Calculations on trigonal AlGaInN$_3$ in P3m1, #156 with PET-OMat-S (machine-learned potential) yield an elastic constant C$_{44}$ of 73.77 GPa, a Poisson's ratio (Hill) of 0.260, an empirical-model Hv of 13.13 GPa, a longitudinal sound velocity v$_l$ (polycrystalline) of 6.985 km/s, a shear sound speed (polycrystalline) of 3.975 km/s and a Debye temperature Θ$_D$ from the average sound velocity of 563.1 K. With DFT (LDA), we obtain for Ti4CN3 in C2/m (remark: doubtful: it includes the strain energy of another functional's geometry) a ΔH$_f$ of -1.9 eV atom⁻¹. Calculations on tetragonal ordered AlAs$_{0.5}$Sb$_{0.5}$ in P$\bar{4}$m2, #115 with PET-MAD-S 1.6 (machine-learned potential) yield a mean atomic volume of 21 Å3/atom. Calculations on Tl4AgInH8 in Cmmm with WC yield a ΔH$_f$ of 0.4 eV atom⁻¹. With MACE-MPA-0+D3(BJ) (machine-learned potential), we obtain for YScO3 in P3m1 a mean atomic volume of 12 Å3/atom. Calculations on orthorhombic zirconium monosilicide (ZrSi) in Cmmm, #65 with DFT (PBEsol) (remark: without LO-TO splitting) yield a highest Γ-point phonon frequency of 329 cm-1. Calculations on monoclinic AuTeI in P2$_1$/c, #14 with PET-OMAD-S (machine-learned potential) (remark: doubtful: it includes the strain energy of another functional's geometry) yield a ΔH$_f$ of -0.2 eV atom⁻¹. With DFT (PBEsol), we obtain for orthorhombic ordered Ba$_{0.5}$Sr$_{0.5}$HfO$_3$ in Imm2, #44 (remark: doubtful) a hole effective mass m$_h$* harmonically averaged over directions of 2.312 m_0. With hybrid DFT (HSE06), we obtain for cassiterite (tin dioxide) a calculated electronic band gap of 2.4 eV. In experiments on it, the optical gap is 3.63 eV (powder, diffuse reflectance). With DFT (LDA), we obtain for SnSb7 in R3m (-0.5% uniaxial strain along [11-20]) a mean atomic volume of 29 Å3/atom. With DFT (r2SCAN), we obtain for monoclinic Ga$_2$Al$_2$As$_3$Bi in Pm, #6 a calculated electronic band gap of 0.0 eV. With DFT (PBEsol), we obtain for hexagonal CSi$_5$ in P$\bar{6}$m2, #187 a mean atomic volume of 17 Å3/atom. With DFT (r2SCAN), we obtain for hexagonal Laves phase Fe$_2$Ti (remark: doubtful) a mean atomic volume of 13 Å3/atom. In experiments on Fe2Ti (P63/mmc), the volume is 13.00 Å³/atom (diffraction). With DFT (LDA), we obtain for rhombohedral SnZrGeSi$_3$N$_8$ in R3m, #160 (+1.2% uniaxial strain along [0001]) a hole effective mass m$_h$* harmonically averaged over directions of 0.433 m_0. With DFT (PBEsol), we obtain for tetragonal PbSn$_3$Ga$_4$ in I$\bar{4}$2m, #121 (at 1.5 GPa) a relative volume change of -2.615 %. Calculations on rhombohedral cesium magnesium chloride (CsMgCl$_3$) in R$\bar{3}$m, #166 with SevenNet-0 (machine-learned potential) yield a ΔH$_f$ of -2.0 eV atom⁻¹. With PBE+D3, we obtain for α-magnesium (-2.4% biaxial strain in the (11-20) plane) an electronic DOS in a window of about ±0.2 eV centered on the Fermi energy of 0.376 states/eV per atom and an average of the two in-plane principal stresses (tension taken as positive) of -1.840 GPa. With MACE-MPA-0+D3(BJ) (machine-learned potential), we obtain for tetragonal AlIn$_2$N$_3$ in I$\bar{4}$m2, #119 a ΔH$_f$ of -0.5 eV atom⁻¹. With PW91, we obtain for hexagonal TaHfN$_2$ in P$\bar{6}$m2, #187 (at 6 GPa) a calculated electronic band gap of 0.0 eV. With DFT (r2SCAN), we obtain for tetragonal tantalum phosphide (TaP) in I4$_1$md, #109 (-1.6% uniaxial strain along [100]) a mean atomic volume of 16 Å3/atom. Calculations on cubic Hg$_3$NF$_3$ in Pm$\bar{3}$m, #221 with WC yield an electronic DOS in a window of about ±0.2 eV centered on the Fermi energy of 0.112 states/eV per atom. Calculations on tetragonal NiRuSi$_3$ in I4mm, #107 with PET-OMat-S (machine-learned potential) yield a softest optical mode frequency at q = 0 (negative if unstable) of 110.5 cm-1. Calculations on orthorhombic Ti$_2$SnPb$_3$O$_9$ in Cmmm, #65 with DFT (PBEsol) yield a ΔH$_f$ of -2.1 eV atom⁻¹. With DFT (r2SCAN), we obtain for titanium nitride (TiN) (+3% uniaxial strain along [001], other dimensions held) an electronic DOS in a window of about ±0.2 eV centered on the Fermi energy of 0.429 states/eV per atom, a mean Fermi velocity ⟨v$_F$⟩ of 6.979 10⁵ m/s, a strain energy per atom of 13.36 meV/atom and a σ$_{uniaxial}$ (tensile > 0) of 15.13 GPa.